Computed values

MS2 predicts that hexagonal NiPdAs (P-62m, No. 189) has a mean density of states in a window of roughly ±0.2 eV centred on EF of 0.681 states/eV per atom.
rev-vdW-DF2 gives tetragonal SnBeS2 (P4mm, No. 99) a volume of 20.6 Å³/atom.
DFT-PBEsol predicts that monoclinic H2CdSnO4 (Pm, No. 6) has a calculated density of 6.116 g/cc, a nearest-neighbor distance averaged over all atoms of 1.425 Å, a length of lattice vector a of 4.637 Å, a b-axis lattice constant of 3.263 Å, a unit-cell parameter c of 5.337 Å and a lattice parameter β (conventional cell) of 92.40 °.
DFT-r2SCAN predicts that orthorhombic TiTaNbRu3 (Pmm2, No. 25) has a volume of 15.3 Å³/atom.
DFT-PBEsol predicts that orthorhombic GaAlN2 (Pmc2_1, No. 26) (-3% uniaxial strain along [010]) has a longest Ga–X distance (X = first-shell neighbor) of 1.956 Å and an average lateral strain of 0.770 %.
LAK gives CsCl-type GdCd a magnetic moment of 3.95 Bohr magnetons per atom.
DFT-r2SCAN predicts that monoclinic AsPN2I4 (Cm, No. 8) has a hole conductivity effective mass (directional harmonic mean) of 1.374 m0.
HSEsol gives Sr2HfSnO6 (P4/mmm) a calculated Eg (direct) of 4.317 eV.
DFT-PBEsol predicts that CdO (F-43m) has a volume of 16.3 Å³/atom. Experiment gives CdO (Fm-3m) a volume of 12.94 Å³/atom (diffraction).
DFT (LDA) predicts that tetragonal Cd2SeTe (P4/nmm, No. 129) (started as Pmn21) (remark: doubtful: it includes the strain energy of another functional's geometry) has a formation energy from the elements of -0.31 eV/atom.
DFT-PBEsol gives orthorhombic hafnium zirconate (HfZrO4) (Pmmn, No. 59) (-1.5% biaxial strain in the (001) plane) an electron band mass of 0.94 m0.
DFT-PBE predicts that orthorhombic Hf3Zr4Sn (Pmm2, No. 25) (+1.5% uniaxial strain along [001]) has a mean density of states in a window of roughly ±0.2 eV centred on EF of 0.977 states/eV per atom, an energy relative to the unstrained structure of 1.744 meV atom⁻¹ and an axial stress under uniaxial loading (tensile positive) of 1.629 GPa.
PET-OMat-S (machine-learned potential) gives rhombohedral LuMnNi4In2 (R-3m, No. 166) (+0.8% biaxial strain in the (0001) plane) an energy relative to the unstrained structure of 1.271 meV atom⁻¹ and an avg. in-plane stress (+ = tension) of 1.669 GPa.
MACE-MPA-0 (machine-learned potential) gives monoclinic Ga2Al2SiO8 (C2/m, No. 12) a Hill shear modulus of 86.49 GPa, a Hill-averaged Young's modulus of 222.3 GPa, an isotropic Poisson ratio (VRH) of 0.285, a longitudinal wave velocity of the polycrystalline aggregate of 8.209 km s⁻¹, a transverse acoustic velocity vT in polycrystalline form of 4.500 km s⁻¹ and a ΘD (elastic) of 683.2 K.
SCAN gives wolframite-type ScTaO4 (P2/c) (remark: doubtful: it includes the strain energy of another functional's geometry) a formation energy from the elements of -3.52 eV/atom.
DFT-PBEsol predicts that trigonal Zn2SeTe (P3m1, No. 156) has a hole conductivity effective mass (directional harmonic mean) of 0.226 m0.
DFT-PBEsol predicts that triclinic sodium orthostannate (Na4SnO4) (P-1, No. 2) has a length of lattice vector a of 5.874 Å, a b-axis lattice constant of 5.887 Å, a unit-cell parameter c of 8.847 Å, a calculated density of 3.386 g/cc and a nearest-neighbor distance averaged over all atoms of 2.129 Å.
DFT-PBE gives GaSc2N3 (P3m1) a lowest zone-center optical phonon frequency (negative if imaginary) of 73.84 cm-1 and an orientationally averaged electronic relative permittivity εr,∞ of 6.690.
DFT-PBE gives orthorhombic titanium monosilicide (TiSi) (Cmmm, No. 65) (-0.8% uniaxial strain along [001]) a volume of 14.6 Å³/atom.
DFT-PBE predicts that cubic silver(I) metaphosphate (AgPO3) (Fd-3m, No. 227) has a formation energy from the elements of -1.10 eV/atom.
DFT-PBEsol gives trigonal HfZr2N3 (P-3m1, No. 164) a volume of 11.6 Å³/atom.
HSE06@PBE gives monoclinic In4P3As (Cm, No. 8) a calculated Eg (direct) of 1.023 eV.
PBE+D3(BJ) predicts that rock-salt lithium chloride (remark: without LO-TO splitting) has a top zone-centre optical mode of 225 cm-1. When LiCl (Fm-3m) is measured, the highest zone-centre phonon is 201 cm⁻¹ (film, far-infrared transmission).
DFT-PBE gives monoclinic HfZrSi2O8 (P2, No. 3) a calculated Eg (direct) of 4.014 eV.